LiScVO₄ (space group Imma)
functional: PBE+U
formation energy: -3.00 eV per atom

ferroelectric LiTaO3 (space group R3c)
functional: PBE
formation energy: -2.69 eV per atom
experimental value: formation enthalpy -1416 kJ/mol, or -2.935 eV/atom (rhombohedral, powder, 298 K, oxide melt solution calorimetry with thermochemical cycle)

NbReMo₂Se₈ (space group Imm2)
functional: r²SCAN
remark: doubtful: it includes the strain energy of another functional's geometry
formation energy: -0.73 eV per atom

copper gallium oxide (space group P3m1)
functional: PW91
remark: doubtful: it includes the strain energy of another functional's geometry
formation energy: -1.15 eV per atom

ordered RbBr₀.₅I₀.₅ (space group P4/mmm)
functional: r²SCAN
formation energy: -1.96 eV per atom

rock salt tin(II) selenide
functional: rev-vdW-DF2
formation energy: -0.48 eV per atom
experimental value: SnSe (Pnma): formation enthalpy -91 kJ/mol

TaSnS2Se2 (space group P-6m2)
functional: PBE+D3(BJ)
formation energy: -0.52 eV per atom

Hf₂Ti₃VN₆ (space group Cm)
functional: PBEsol
formation energy: -1.76 eV per atom